{"formula": "ordered AlP0.5As0.5", "sg": "R3m", "xc": "PBE+D4", "c13 [GPa]": 40.66, "c33 [GPa]": 158.8, "c44 [GPa]": 39.54}
{"formula": "omega-phase Ti", "xc": "LDA", "c13 [GPa]": 66.56, "c33 [GPa]": 264.7, "c44 [GPa]": 53.42, "isotropic Poisson ratio (VRH)": 0.295, "longitudinal sound velocity v_l (polycrystalline) [km/s]": 6.425, "S-wave velocity of the polycrystalline material [km/s]": 3.467, "experimental value": "C13 60.8 GPa (300 K, measured polycrystal stiffness), C33 228.4 GPa (300 K, measured polycrystal stiffness), C44 70.5 GPa (300 K, measured polycrystal stiffness); Ti (P63/mmc): longitudinal speed of sound 6.07 km/s (polycrystal, 295 K), transverse speed of sound 3.1 km/s (iodide titanium crystal bar); Ti (alpha, hcp, P63/mmc): Poisson's ratio 0.33 (commercially pure)"}
{"formula": "ScMn2AlC", "sg": "P4/mmm", "case": "spins ferromagnetic", "xc": "PBEsol", "c13 [GPa]": 28.44, "c33 [GPa]": 364.8, "c44 [GPa]": 45.22, "largest on-site spin moment [μ_B]": 1.376, "isotropic Poisson ratio (VRH)": 0.274, "longitudinal sound velocity v_l (polycrystalline) [km/s]": 7.416}
{"formula": "SrZrO2Te", "sg": "P4/mmm", "xc": "r2SCAN+D3(BJ)", "c13 [GPa]": 19.33, "c33 [GPa]": 139.6, "c44 [GPa]": 21.45, "isotropic Poisson ratio (VRH)": 0.271}
{"formula": "HfZrCN", "sg": "P3m1", "xc": "optB88-vdW", "c13 [GPa]": 96.47, "c33 [GPa]": 548.6, "c44 [GPa]": 113.5, "isotropic Poisson ratio (VRH)": 0.245, "longitudinal sound velocity v_l (polycrystalline) [km/s]": 6.646, "S-wave velocity of the polycrystalline material [km/s]": 3.862}
{"formula": "ordered Hg0.5Zn0.5S", "sg": "P3m1", "xc": "PBEsol", "c13 [GPa]": 47.88, "c33 [GPa]": 127.9, "c44 [GPa]": 19.81}
{"formula": "YIn2N3", "sg": "P-3m1", "xc": "WC", "c13 [GPa]": 94.86, "c33 [GPa]": 313.6, "c44 [GPa]": 85.08, "isotropic Poisson ratio (VRH)": 0.262, "longitudinal sound velocity v_l (polycrystalline) [km/s]": 6.359, "S-wave velocity of the polycrystalline material [km/s]": 3.610}
{"formula": "CsPbClBr2", "sg": "P4/mmm", "xc": "PBE+D3", "c13 [GPa]": 9.82, "c33 [GPa]": 61.57, "c44 [GPa]": 7.06}
{"formula": "WP", "sg": "P-6m2", "xc": "r2SCAN", "c13 [GPa]": 173.8, "c33 [GPa]": 557.0, "c44 [GPa]": 186.4, "isotropic Poisson ratio (VRH)": 0.244, "longitudinal sound velocity v_l (polycrystalline) [km/s]": 6.129, "S-wave velocity of the polycrystalline material [km/s]": 3.566}
{"formula": "ordered Pb2AlTa0.5Nb0.5O6", "sg": "I4/mmm", "xc": "r2SCAN+rVV10", "c13 [GPa]": 124.8, "c33 [GPa]": 310.1, "c44 [GPa]": 117.8}
{"formula": "GaAlBN3", "sg": "P3m1", "xc": "r2SCAN", "c13 [GPa]": 105.4, "c33 [GPa]": 594.6, "c44 [GPa]": 110.0}
{"formula": "InYAl2N4", "sg": "P-42m", "xc": "rev-vdW-DF2", "c13 [GPa]": 123.5, "c33 [GPa]": 212.0, "c44 [GPa]": 61.16, "isotropic Poisson ratio (VRH)": 0.335, "longitudinal sound velocity v_l (polycrystalline) [km/s]": 6.780, "S-wave velocity of the polycrystalline material [km/s]": 3.377}
{"formula": "Ga2ScAlO6", "sg": "R-3", "xc": "PBEsol", "c13 [GPa]": 84.58, "c33 [GPa]": 276.3, "c44 [GPa]": 76.88, "isotropic Poisson ratio (VRH)": 0.267, "longitudinal sound velocity v_l (polycrystalline) [km/s]": 7.959, "S-wave velocity of the polycrystalline material [km/s]": 4.485}
{"formula": "Mg2Cd2Zn3Se7", "sg": "R3m", "xc": "RPBE", "c13 [GPa]": 31.88, "c33 [GPa]": 85.56, "c44 [GPa]": 16.04, "isotropic Poisson ratio (VRH)": 0.331, "longitudinal sound velocity v_l (polycrystalline) [km/s]": 4.075, "S-wave velocity of the polycrystalline material [km/s]": 2.047}
{"formula": "KGe2Br5", "sg": "I4/mcm", "xc": "PBEsol", "c13 [GPa]": 6.80, "c33 [GPa]": 22.50, "c44 [GPa]": 7.59, "isotropic Poisson ratio (VRH)": 0.244, "longitudinal sound velocity v_l (polycrystalline) [km/s]": 2.426, "S-wave velocity of the polycrystalline material [km/s]": 1.411}
{"formula": "CuAl3", "sg": "P-3m1", "xc": "PBE", "c13 [GPa]": 70.75, "c33 [GPa]": 145.1, "c44 [GPa]": 38.49, "isotropic Poisson ratio (VRH)": 0.329, "longitudinal sound velocity v_l (polycrystalline) [km/s]": 5.952, "S-wave velocity of the polycrystalline material [km/s]": 3.002}
{"formula": "LiBPbO4", "sg": "I-4", "xc": "PBE", "c13 [GPa]": 55.08, "c33 [GPa]": 91.48, "c44 [GPa]": 40.23, "isotropic Poisson ratio (VRH)": 0.295, "longitudinal sound velocity v_l (polycrystalline) [km/s]": 4.562, "S-wave velocity of the polycrystalline material [km/s]": 2.459}
{"formula": "B11 ZrAg", "sg": "P4/nmm", "xc": "r2SCAN", "c13 [GPa]": 94.95, "c33 [GPa]": 154.4, "c44 [GPa]": 72.06, "isotropic Poisson ratio (VRH)": 0.306, "longitudinal sound velocity v_l (polycrystalline) [km/s]": 4.713, "S-wave velocity of the polycrystalline material [km/s]": 2.492}
{"formula": "SI2", "sg": "P42/mnm", "case": "fixed SeI2 cell", "xc": "rev-vdW-DF2", "c13 [GPa]": 0.75, "c33 [GPa]": 47.12, "c44 [GPa]": 0.79, "isotropic Poisson ratio (VRH)": 0.280}
{"formula": "ordered In0.5Ga0.5S", "sg": "P-6m2", "xc": "PBE+D4", "c13 [GPa]": 15.04, "c33 [GPa]": 49.19, "c44 [GPa]": 13.10}
{"formula": "GaBP2", "sg": "R3m", "xc": "PBE", "c13 [GPa]": 43.62, "c33 [GPa]": 266.3, "c44 [GPa]": 72.02, "isotropic Poisson ratio (VRH)": 0.197, "Vickers hardness (empirical model) [GPa]": 11.77, "longitudinal sound velocity v_l (polycrystalline) [km/s]": 7.498}
{"formula": "ordered Mg0.5Cd0.25Zn0.25S", "sg": "P3m1", "xc": "PBEsol", "c13 [GPa]": 44.60, "c33 [GPa]": 102.7, "c44 [GPa]": 16.98, "isotropic Poisson ratio (VRH)": 0.357, "longitudinal sound velocity v_l (polycrystalline) [km/s]": 5.193, "S-wave velocity of the polycrystalline material [km/s]": 2.451}
{"formula": "Mg3SeTe2", "sg": "P3m1", "xc": "PBE+D3(BJ)", "c13 [GPa]": 28.31, "c33 [GPa]": 66.59, "c44 [GPa]": 10.40}
{"formula": "ordered TiPtGe0.5Si0.5", "sg": "P-4m2", "xc": "PW91", "c13 [GPa]": 142.3, "c33 [GPa]": 223.1, "c44 [GPa]": 84.45, "isotropic Poisson ratio (VRH)": 0.335, "longitudinal sound velocity v_l (polycrystalline) [km/s]": 5.219, "S-wave velocity of the polycrystalline material [km/s]": 2.599}
{"formula": "ordered AlTe0.25Se0.5S0.25", "sg": "P3m1", "xc": "PBE+D3(BJ)", "c13 [GPa]": 9.75, "c33 [GPa]": 35.04, "c44 [GPa]": 9.34}
{"formula": "TaTiC2", "sg": "P4/mmm", "xc": "PBEsol", "c13 [GPa]": 111.2, "c33 [GPa]": 718.6, "c44 [GPa]": 196.1}
{"formula": "SnSi5C6", "sg": "P3m1", "xc": "GFN1-xTB (tight binding)", "c13 [GPa]": 82.41, "c33 [GPa]": 425.4, "c44 [GPa]": 96.85}
{"formula": "CuSnO2", "sg": "P4mm", "xc": "PBE+D3(BJ)", "c13 [GPa]": 27.32, "c33 [GPa]": 14.50, "c44 [GPa]": 3.94, "isotropic Poisson ratio (VRH)": 0.318}
{"formula": "ordered AlAs0.5Sb0.5", "sg": "P3m1", "xc": "r2SCAN", "c13 [GPa]": 29.59, "c33 [GPa]": 138.9, "c44 [GPa]": 29.76, "isotropic Poisson ratio (VRH)": 0.258, "Vickers hardness (empirical model) [GPa]": 5.535, "longitudinal sound velocity v_l (polycrystalline) [km/s]": 5.312}
{"formula": "Pb2CGe", "sg": "R3m", "xc": "WC", "c13 [GPa]": 35.73, "c33 [GPa]": 96.95, "c44 [GPa]": 18.44}
{"formula": "La2PbSnO6", "sg": "R-3", "xc": "PBEsol", "c13 [GPa]": 43.34, "c33 [GPa]": 116.2, "c44 [GPa]": 33.99, "isotropic Poisson ratio (VRH)": 0.308, "longitudinal sound velocity v_l (polycrystalline) [km/s]": 4.504, "S-wave velocity of the polycrystalline material [km/s]": 2.373}
{"formula": "BaAlPb", "sg": "P-6m2", "xc": "r2SCAN", "c13 [GPa]": 16.81, "c33 [GPa]": 52.70, "c44 [GPa]": 25.77, "isotropic Poisson ratio (VRH)": 0.215, "longitudinal sound velocity v_l (polycrystalline) [km/s]": 3.329, "S-wave velocity of the polycrystalline material [km/s]": 2.007}